## Ag2Sb (C2/c)
SOGGA11 results
average volume per atom: 21.6 Å³/atom

## Mg3Sb2O8 (R-3m)
DFT-r2SCAN results
average volume per atom: 11.9 Å³/atom

## BaO (P6_3mc)
rigid-ion Morse (force field) results
remark: doubtful: it relaxed to a cell whose proportions differ from the given one's by over 8%
average volume per atom: 24.5 Å³/atom

## Ga3Os (P4_2/mnm)
DFT-PBEsol results
average volume per atom: 17.7 Å³/atom

## hR24-WB3
SevenNet-0 (machine-learned potential) results
average volume per atom: 9.3 Å³/atom

## In2Au (Fm-3m)
DFT-r2SCAN results
average volume per atom: 23.7 Å³/atom
measured: volume 22.91 Å³/atom (diffraction)

## In5N2P2As (Imm2)
r²SCAN+D4 results
average volume per atom: 21.3 Å³/atom

## NbAs (I4_1md), -1% (110) biaxial strain
DFT (LDA) results
average volume per atom: 16.6 Å³/atom
measured: unstrained NbAs (I41md): volume 17.39 Å³/atom (diffraction)

## Cd2SeS (P3m1)
PET-MAD-S 1.6 (machine-learned potential) results
average volume per atom: 27.0 Å³/atom

## ScGeSbTe4 (R3m)
r²SCAN+rVV10 results
average volume per atom: 30.1 Å³/atom

## CdNaPO4 (I-4), +3% (100) biaxial strain
MACE-MPA-0 (machine-learned potential) results
average volume per atom: 16.6 Å³/atom
measured: unstrained CdNaPO4 (Pna21): volume 12.71 Å³/atom (diffraction)

## SnAlSr (P-6m2)
SCAN results
average volume per atom: 29.1 Å³/atom

## HfSi3C4 (R3m)
DFT-r2SCAN results
average volume per atom: 11.7 Å³/atom

## W2GaAlSc2O12 (P-3)
N12 results
average volume per atom: 10.4 Å³/atom

## Mg2STe (R3m)
DFT-r2SCAN results
average volume per atom: 27.9 Å³/atom

## Ag2O (P4_2/mnm)
HISS results
average volume per atom: 16.0 Å³/atom
measured: Ag2O (Pn-3m): volume 17.98 Å³/atom (diffraction)

## SnHgSr (P6_3mc), +1% strain applied along the [0001] axis
DFT-PBEsol results
average volume per atom: 28.1 Å³/atom

## LiZr3 (Cmcm)
DFT-r2SCAN results
average volume per atom: 22.0 Å³/atom

## SnNi (P6_3/mmc), -1.5% strain applied along the [0001] axis
OFR2 results
average volume per atom: 16.7 Å³/atom
measured: unstrained SnNi (P63/mmc): volume 18.18 Å³/atom (diffraction)

## Sc2SrO4 (Ama2)
MS1 results
average volume per atom: 17.7 Å³/atom

## Y3Mg2CaTe3Se3 (Cm)
MACE-MPA-0 (machine-learned potential) results
average volume per atom: 26.2 Å³/atom

## PtRhIr2 (I-4m2)
DFT-r2SCAN results
average volume per atom: 14.3 Å³/atom

## ZrAl2MgO6 (P-3m1)
DFT-PBEsol results
average volume per atom: 10.6 Å³/atom

## AlZnCu4 (C2/m), -1.5% (100) biaxial strain
DFT-PBEsol results
average volume per atom: 11.9 Å³/atom